Rh-Ni compound RhNi$_7$ [Fm$\bar{3}$m, cubic]
functional: MACE-MPA-0 (machine-learned potential)
cell volume per atom: 11 A^3/atom

HfAu4 [I4/m], on the lattice of TiAu4
functional: DFT-PBEsol
density of states N(E) averaged over approximately E$_F$ ± 0.2 eV: 0.255 states/eV per atom

cesium scandium sulfide CsScS$_2$ [P6$_3$/mmc, hexagonal], under 0.5 GPa
functional: DFT-HSE06
m$_e$*: 0.51 m_0

MgGeO$_3$ [P2$_1$/m, monoclinic], -1.5% uniaxial strain parallel to [010]
functional: HSE06+D3
cell volume per atom: 12 A^3/atom
expt.: unstrained MgGeO3 (C2/c): volume = 10.88 Å³/atom (293 K, diffraction)

Hg2CuTi-type Ti$_2$FeGa, +1.2% uniaxial strain parallel to [111]
functional: DFT-r2SCAN
a-axis length: 6.044 Å
density ρ: 6.659 g/cm3
mean NN distance: 2.603 Å
shortest bond length from Fe to its first coordination sphere: 2.595 Å
maximum first-shell bond length around iron: 2.685 Å
average transverse strain: -0.446 %

Ag-Cu compound AgCu [P2$_1$/m, monoclinic], -1.5% uniaxial strain parallel to [001]
functional: DFT-PBEsol
cell volume per atom: 14 A^3/atom

Os-Rh-Pt-Ni compound OsRhPtNi [Pmmm, orthorhombic], (010) biaxial strain, ε = +2.4%
functional: MVS
density of states N(E) averaged over approximately E$_F$ ± 0.2 eV: 1.501 states/eV per atom
average v$_F$: 2.955 10⁵ m/s

Ni$_2$P$_2$O$_7$ [C2/m, monoclinic]
functional: DFT-HSE06
net magnetic moment μ: 0.4 μB/atom

C$_{16}$H$_8$Br$_8$GaS$_4$Se$_8$ [C2/c, monoclinic], +1% uniaxial strain parallel to [001]
functional: r2SCAN+D3(BJ)-ATM
cell volume per atom: 19 A^3/atom
expt.: unstrained C16H8Br8GaS4Se8 (C2/c): volume = 19.03 Å³/atom (293 K, diffraction)

perovskite KZnF3 [Pm-3m]
functional: GW (G₀W₀@PBE)
calculated band gap: 7.5 eV

Hf$_2$NiCu$_3$AlGa [P3m1, trigonal], under biaxial strain of +2.25% in the (0001) plane, other dimensions fixed
functional: DFT-r2SCAN
mean NN distance: 2.550 Å
shortest bond length from Ga to its first coordination sphere: 2.507 Å
maximum first-shell bond length around gallium: 2.575 Å

C6F4I2 [P21/c], +2% biaxial strain in the (001) plane, other dimensions held
functional: r2SCAN+rVV10+SOC
calculated band gap: 3.2 eV